Simulation summary

With PET-OMat-S (machine-learned potential), we obtain for GeSi3Ti2 in C2 (-3% biaxial strain in the (001) plane) a cell volume per atom of 14 A^3/atom.
With r2SCAN, we obtain for O8PbSn3 in Cmmm a cell volume per atom of 13 A^3/atom.
Calculations on CGe2Si9 in P3m1 (+1.6% biaxial strain in the (0001) plane) with PBEsol yield a cell volume per atom of 19 A^3/atom.
Measurements on Co2In9K (P6/mmm) at ambient pressure find a volume of 23.63 Å³/atom (293 K, diffraction). Calculations on Co2In9K in P6/mmm (at 2 GPa) with vdW-DF yield a cell volume per atom of 25 A^3/atom.
With r2SCAN, we obtain for IrNi3Si4 in Pm (-0.75% biaxial strain in the (010) plane) a cell volume per atom of 13 A^3/atom.
Calculations on Br3CsGeI3Rb in C2 with PBE yield a cell volume per atom of 40 A^3/atom.
Calculations on As2O7W in P21/c with LDA yield a cell volume per atom of 14 A^3/atom.
Measurements on Fe3Pd (Pm-3m) find a volume of 13.91 Å³/atom (diffraction). Calculations on L12-ordered Fe3Pd (no spin) with PBE yield a cell volume per atom of 12 A^3/atom.
Calculations on B3GaN2P2 in Pmm2 with PBE+D3(BJ) yield a cell volume per atom of 13 A^3/atom.
Calculations on Al9Ni3Tm2 in Cmcm with PBE yield a cell volume per atom of 16 A^3/atom.
Calculations on CdCu2O4 in R3m with SevenNet-0 (machine-learned potential) yield a cell volume per atom of 12 A^3/atom.
Calculations on RuIr5 in C2/m with MACE-MPA-0 (machine-learned potential) yield a cell volume per atom of 14 A^3/atom.